DFT results

PBE run on orthorhombic MnLuGe2 (Cmmm, #65) finished: maximum site-projected spin moment = 2.030 μB
PBEsol run on orthorhombic IrCo2RuSi8 (Pmmm, #47), at 12 GPa finished: unit-cell parameter a = 3.674 angstrom, cell parameter along the b axis = 5.717 angstrom, c-axis length = 7.384 angstrom, calculated density = 6.807 g cm⁻³, average nearest-neighbor distance = 2.277 angstrom, average Ir-site bond length (8 nearest neighbors) = 2.424 angstrom
PBEsol run on tetragonal LaLiTe2O8 (I-4, #82) finished: calculated density = 5.490 g cm⁻³, average nearest-neighbor distance = 1.948 angstrom, unit-cell parameter a = 5.319 angstrom, c-axis length = 11.31 angstrom, average Te-site bond length (4 nearest neighbors) = 1.848 angstrom
LDA run on tetragonal In2SbBi (P4mm, #99), (110)-plane biaxial strain: +2.4% finished: average of the two in-plane principal stresses (tension taken as positive) = 1.297 GPa
PBE run on cubic ZnCs4Cl6 (Im-3m, #229) finished: theoretical bandgap = 3.95 eV
LDA run on orthorhombic NiBiO3 (Pnma, #62) finished: heat of formation = -1.33 eV atom⁻¹
MACE-MPA-0 (machine-learned potential) run on triclinic V3HfSe8 (P1, #1) finished: lowest zone-center optical phonon frequency (negative if imaginary) = 53.10 1/cm
PBEsol run on W3Re (Pm-3n) finished: heat of formation = 0.03 eV atom⁻¹
PBEsol run on tetragonal ordered CdSe0.2Te0.8 (I4/mmm, #139), -2% uniaxial deformation along [110] finished: unit-cell parameter a = 4.157 angstrom, c-axis length = 29.99 angstrom, calculated density = 7.381 g cm⁻³, average nearest-neighbor distance = 2.877 angstrom, min. Cd–1NN distance = 2.806 angstrom, distance from Cd to its farthest first-shell neighbor = 3.124 angstrom
optB88-vdW run on tetragonal In2Te5 (I4/m, #87) finished: average electron effective mass = 0.31 mₑ
GFN1-xTB (tight binding) run on monoclinic ordered Ge0.4Si0.6 (C2/m, #12), (001)-plane biaxial strain: +1.2% finished: direction-averaged hole mass mh (harmonic mean) = 0.228 mₑ, ΔE vs. the undeformed cell = 2.591 meV per atom, average of the two in-plane principal stresses (tension taken as positive) = 1.484 GPa
PET-MAD-S 1.6 (machine-learned potential) run on orthorhombic Ge3SSe2 (Immm, #71) (remark: without LO-TO splitting) finished: top zone-centre optical mode = 174 1/cm
MACE-MPA-0 (machine-learned potential) run on rhombohedral ordered SnS0.5Se0.5 (R-3m, #166), using the Pb2SSe cell parameters finished: lowest zone-center optical phonon frequency (negative if imaginary) = -82.43 1/cm
PBE+D3 run on trigonal LuF3 (P-3m1, #164), at 4 GPa finished: mean electronic dielectric constant ε∞ = 2.397, long-wavelength index of refraction (isotropic average) = 1.548, refractive index difference ne − no = 0.003 [experiment: LuF3 (Pnma) at ambient pressure: electronic permittivity 2.453 (along c, 295 K, polarized infrared reflectance), refractive index 1.525 (at 589 nm)]
GLLB-SC run on CdGe2I6 (P-3m1), +2% biaxial strain in the (0001) plane finished: average electron effective mass = 0.71 mₑ
PET-MAD-S 1.6 (machine-learned potential) run on Cd6S3SeTe2 (P3m1) finished: heat of formation = -0.70 eV atom⁻¹
r²SCAN run on monoclinic SnK2Cl6 (P2_1/c, #14), (010)-plane biaxial strain: +2.4% (remark: doubtful) finished: direction-averaged hole mass mh (harmonic mean) = 3.372 mₑ
PBE run on orthorhombic FeScSi3 (Cmmm, #65) finished: maximum site-projected spin moment = 0.000 μB
HSE06@PBE run on tetragonal InAlCdTe4 (I-4, #82), at 2 GPa finished: theoretical bandgap = 1.66 eV
LDA run on trigonal Hg2BaCTe (P3m1, #156) finished: electronic DOS in a window of about ±0.2 eV centered on the Fermi energy = 0.043 states/eV per atom
PBEsol run on Ba2RuSnO6 (Fm-3m) finished: heat of formation = -2.07 eV atom⁻¹
PET-OMat-S (machine-learned potential) run on tetragonal Ni3Co3FeMn (P-4m2, #115) finished: V/N = 11.1 Å³ per atom
rev-vdW-DF2 run on rhombohedral GaCuTe2 (R3m, #160) finished: calculated density = 6.914 g cm⁻³, average nearest-neighbor distance = 2.690 angstrom, unit-cell parameter a = 4.084 angstrom, c-axis length = 19.38 angstrom, average Cu-site bond length (6 nearest neighbors) = 2.662 angstrom [experiment: GaCuTe2 (chalcopyrite, I-42d): density 5.99 g/cm³]
PBEsol run on VPBr, 2D sheet, in-plane εxx = εyy = +2% (remark: doubtful) finished: net magnetization = 0.05 μB per atom